r²SCAN gives CaTiO₃ in R-3c, No. 167 a ΔE_f of -3.43 eV/atom. Measurements on CaTiO3 (Pnma) find a formation enthalpy of -1661 kJ/mol, or -3.442 eV/atom (298 K, Kubaschewski's thermochemical tables).
r2SCAN+rVV10 gives Tl₂SrBe₂F₈ in C2, No. 5 a ΔE_f of -3.26 eV/atom.
r²SCAN gives MgTiPdAu in F-43m, No. 216 a ΔE_f of -0.55 eV/atom.
r²SCAN predicts that NaAl11O17 in R3m has a ΔE_f of -3.22 eV/atom.